orthorhombic Ti₅Mo (Cmmm, no. 65) | PBEsol | average volume per atom 16.3 Å³/atom
trigonal Cd₃Hg₃Se₅Te (P3m1, no. 156) | PBEsol+D3 | average volume per atom 28.8 Å³/atom
tetragonal Co₃AsTe₄ (I4̄2m, no. 121) | PBEsol | average volume per atom 23.5 Å³/atom
AlB2-type ZrB2 (P6/mmm) | LAK | average volume per atom 10.5 Å³/atom; vs expt.: volume 10.18 Å³/atom (diffraction)
tetragonal MoCo (P4/mmm, no. 123) | HSE12s | average volume per atom 12.4 Å³/atom
tetragonal Pd₂Ni (I4/mmm, no. 139), +3% strain applied along the [001] axis | HSE06 | average volume per atom 14.1 Å³/atom
hexagonal La₂PtPdP₂ (P6̄m2, no. 187) | PET-OMat-S (machine-learned potential) | average volume per atom 21.2 Å³/atom
cubic V₆CuPd (Pm3̄, no. 200) | LDA | average volume per atom 12.6 Å³/atom
rhombohedral Cd₄Zn₃S₇ (R3m, no. 160) | PBEsol | average volume per atom 22.3 Å³/atom
trigonal CMo₂ (P3̄m1, no. 164), under biaxial strain of -0.75% in the (101̄0) plane | r2SCAN+rVV10 | average volume per atom 12.3 Å³/atom
triclinic Mg₆SO₃Se₂ (P1, no. 1) | SevenNet-0 (machine-learned potential) | average volume per atom 18.1 Å³/atom
tetragonal ordered AlAs₀.₅P₀.₂₅Sb₀.₂₅ (I4̄, no. 82) | PET-OMAD-S+D3(BJ) (machine-learned potential) | average volume per atom 23.0 Å³/atom
triclinic SeAt (P1̄, no. 2) | rVV10 | average volume per atom 42.1 Å³/atom
tetragonal Cs₅CuO₂Te (P4/mmm, no. 123) | PBEsol | average volume per atom 36.2 Å³/atom
cubic PdAlSn (F4̄3m, no. 216) | LDA | average volume per atom 19.2 Å³/atom
trigonal B₂Al₄P₅As (P3m1, no. 156) | AM05 | average volume per atom 17.8 Å³/atom
MoIrPt (I4mm) | PET-OMAD-S (machine-learned potential) | average volume per atom 14.7 Å³/atom
tetragonal Ba₂TaO₄ (I4/mmm, no. 139), pressurized to 4 GPa | HSE06 | average volume per atom 15.5 Å³/atom
Ni4W (I4/m) | HSE06 | average volume per atom 11.3 Å³/atom; vs expt.: volume 11.67 Å³/atom (diffraction)
C54 TiSi₂ | PET-OMat-S (machine-learned potential) | average volume per atom 14.1 Å³/atom; vs expt.: volume 14.14 Å³/atom (diffraction)
LiHg2BSe4 (I-4), -1.5% biaxial strain in the (001) plane | PBEsol | average volume per atom 22.3 Å³/atom
LaYAl2 (Amm2) | r²SCAN | average volume per atom 27.9 Å³/atom
tetragonal YScPt₂Sb₂ (P4̄m2, no. 115) | PET-OMAD-S (machine-learned potential) | average volume per atom 22.1 Å³/atom
tetragonal TiAu₄ (I4/m, no. 87) | PBEsol | average volume per atom 16.5 Å³/atom